DFT-r2SCAN run on BiLa3O6 [Ibca] finished: mean atomic volume = 18 Å3/atom
r2SCAN+rVV10 run on ScTe2 [P-3m1] finished: mean atomic volume = 30 Å3/atom
r2SCAN+U run on UFeO4 [Pca2_1] finished: mean atomic volume = 13 Å3/atom [experiment: UFeO4 (Pbcn): volume 12.42 Å³/atom (diffraction)]
r2SCAN+rVV10 run on Ga2CuAgO4 [P-6m2] finished: mean atomic volume = 11 Å3/atom
r2SCAN+rVV10 run on Ac5GeTe4 [I4/m] finished: mean atomic volume = 37 Å3/atom
r2SCAN+rVV10 run on CaMg2Sb2 [P-3m1] finished: mean atomic volume = 28 Å3/atom [experiment: volume 28.51 Å³/atom (diffraction)]
DFT-PBEsol run on Ni2ZrSi2 [I4/mmm] finished: mean atomic volume = 13 Å3/atom [experiment: volume 13.61 Å³/atom (diffraction)]
DFT-r2SCAN run on Fe2Co3Ge [P-3m1] finished: mean atomic volume = 12 Å3/atom
r2SCAN+rVV10 run on MgCaSb2 [Pnma] finished: mean atomic volume = 28 Å3/atom
DFT-r2SCAN run on InGeSe3 [P-31m] finished: mean atomic volume = 27 Å3/atom
DFT-r2SCAN run on SnKTe2 [I4/mcm] finished: mean atomic volume = 35 Å3/atom
HSE06+D3 run on Cu2GeTe2S [Cmc2_1] finished: mean atomic volume = 23 Å3/atom